Ta2O5 (tantalum pentoxide) (space group Cmmm, No. 65), +3% biaxial strain in the (001) plane, other dimensions held / HSE06@PBE / calculated smallest direct gap: 4.516 eV; vs measured: unstrained Ta2O5 (Amm2): band gap 4.0 eV (powder, diffuse reflectance)
Mo2Se3Te (space group P3m1, No. 156), +1% biaxial strain in the (0001) plane / PBE+D3(BJ) / strain normal to the (0001) plane: -0.422 %
fluorite-type SiO2 (space group Fm-3m), at 8 GPa / BKS (force field) / volume: 6.7 Å³ per atom; vs measured: SiO2 (P3121) at ambient pressure: volume 12.62 Å³/atom (diffraction)
Cs2CdPbBr6 (space group Fm-3m, No. 225), +2% biaxial strain in the (001) plane / GGA-PBEsol / calculated band gap: 1.60 eV